Computed values

We ran r²SCAN on the (1 1 3) Bi8PdSr4 surface [Pmm2] (remark: on the Pd side of (113), S next to Sr, H to Bi and Sr) and found that its final-state energy for H2S dissociation onto adjacent sites (r2SCAN) is -0.66 eV.
When In2SeS2 [P61] is calculated with HSE, the net magnetic moment μ is 0.00 μB per atom.
We ran r²SCAN on CaFe2O4-type calcium gallate and found that its volume is 10.3 Å³/atom. When CaGa2O4 (P21/c) is measured, the volume is 13.29 Å³/atom (diffraction).
We ran r²SCAN on Hg2PdK3 [Immm] and found that its volume is 36.8 Å³/atom.